| Formula | Symmetry | System | Method | Remark | Result | experiment |
|---|---|---|---|---|---|---|
| rhombohedral Ta5Au4C3 | R-3m, #166 | - | r2SCAN | - | shear modulus 53 GPa; Young's modulus 148 GPa | - |
| cubic Mg2PtGa | Fm-3m, #225 | - | r2SCAN | - | density 7.85 g/cm³; energy above competing phases 193 meV/atom; cohesive energy 3.50 eV/atom; states at Fermi level 0.32 per eV per atom | - |
| NiCoSn2O6 | R-3 | - | r2SCAN+U | - | largest atomic moment 2.61 μB; magnetisation 0.10 T; lead of parallel spins over the best other order -3 meV per magnetic atom | - |
| NaMoAs | R-3 | - | r2SCAN+rVV10 | - | density 5.09 g/cm³; energy above competing phases 46 meV/atom; cohesive energy 3.76 eV/atom; states at Fermi level 0.45 per eV per atom | - |
| CsNaBa4Ta6O20 | P4mm | - | r2SCAN+rVV10 | - | magnetic moment 0.00 μB per atom | - |
| Pd3B | P6322 | (11-20) surface | r2SCAN | - | adsorption energy of whole CO2 in r2SCAN -0.22 eV | - |
| trigonal calcium gallogermanate | P321, #150 | (11-21)-oriented surface | r2SCAN | may be polar | surface energy 1.21 J/m² | - |
| orthorhombic Sc8ThGe2S8 | Cmcm, #63 | (001)-oriented surface | r2SCAN | - | surface energy 0.94 J/m² | - |
| MgTa2O6 | P321 | - | HSE06 | - | calculated least direct gap 5.22 eV; calculated band gap with spin-orbit coupling 5.17 eV; density 7.72 g/cm³; energy above competing phases 33 meV/atom | MgTa2O6 (P42/mnm): optical gap = 4.28 eV (at an unstated temperature, from the absorption edge in transmission, on a single crystal), band gap = 4.28 eV (absorption edge in optical transmission) |
| orthorhombic Sr5Sn2P6 | Pbam, #55 | (021)-oriented surface | r2SCAN | - | surface energy 0.69 J/m² | - |
| CaY6ThC10 | Pm | - | PBEsol | - | volume 15.9 Å³ per atom | - |
| V6Ni16Si7 G-phase | - | (100)-oriented surface | r2SCAN | - | surface energy 2.42 J/m² | - |
| IrB6O12 | R-3 | - | r2SCAN+rVV10 | - | magnetic moment 0.00 μB per atom | - |
| monoclinic ErPd3Ge2 | C2/m, #12 | - | r2SCAN | - | bulk modulus 139 GPa | - |
| tetragonal Ir10Au22Be15 | I4/mmm, #139 | - | r2SCAN | - | density 16.54 g/cm³; energy above competing phases 1 meV/atom; cohesive energy 4.66 eV/atom; states at Fermi level 0.21 per eV per atom | - |
| tetragonal LuIr4B4 | P42/nmc, #137 | - | r2SCAN | - | density 15.44 g/cm³; energy above competing phases 54 meV/atom; cohesive energy 6.92 eV/atom; states at Fermi level 0.37 per eV per atom | - |
| tetragonal Ti2CoAl3 | P-4m2, #115 | - | r2SCAN | the magnetic order is undecided | largest atomic moment 1.25 μB; magnetisation 0.00 T; size of the spin polarisation at Fermi level 0.00 %; lead of parallel spins over the best other order -3 meV per magnetic atom | - |
| tetragonal Nb16N17 | I-4m2, #119 | - | PBEsol | - | volume 10.6 Å³ per atom | - |
| hexagonal BaTa2MoO6 | P-62m, #189 | (0001)-oriented surface | r2SCAN | - | surface energy 1.02 J/m² | - |
| tetragonal Cu4Ge | I4/m, #87 | (121)-oriented surface | r2SCAN | on (121), next to Cu | barrier to splitting adsorbed H2O in r2SCAN 1.22 eV; barrier to splitting gaseous H2O in r2SCAN 0.89 eV; energy of H2O's fragments side by side in r2SCAN -0.42 eV; transition-state energy for splitting H2O in r2SCAN 0.89 eV | - |
| rhombohedral Bi2Ge3Se6 | R3m, #160 | - | r2SCAN+D4 | - | shear modulus 17 GPa; Young's modulus 43 GPa | - |
| cubic RbBaPdTaO6 | F-43m, #216 | - | r2SCAN+rVV10 | - | magnetic moment 0.00 μB per atom | - |
| orthorhombic LiAl2AsS2 | Cmc21, #36 | - | r2SCAN | - | volume 21.0 Å³ per atom | - |
| hexagonal LaY2Ag3F12 | P-6, #174 | (11-20)-oriented surface | r2SCAN | - | surface energy 0.63 J/m² | - |
| orthorhombic PrNb3O9 | Pna21, #33 | (011)-oriented surface | r2SCAN | - | surface energy 1.15 J/m² | - |
| monoclinic Sr2Ge5N8 | Cc, #9 | - | PBEsol | - | density 5.03 g/cm³ | - |
| Zr2Ti3N6 | C2/m | - | PBEsol | - | shear modulus 150 GPa; Young's modulus 374 GPa | - |
| triclinic CsMg2RhTa3O11(OH) | P-1, #2 | - | HSE06 | - | calculated least direct gap 3.97 eV | - |
| trigonal Ga38As33 | P31m, #157 | (2-1-11)-oriented surface | r2SCAN+rVV10 | - | surface energy 0.94 J/m² | - |
| tau-Co21Al2B6 | - | (110)-oriented surface | RPBE | - | surface energy 2.30 J/m² | - |
| rhombohedral KSc3O4 | R-3m, #166 | - | PBEsol | - | density 4.10 g/cm³; energy above competing phases 104 meV/atom; states at Fermi level 0.28 per eV per atom | - |
| B2 CaPd | - | - | r2SCAN with the RPA's correction | - | mean energy of a set of vacancies with the RPA's correction 1.40 eV | - |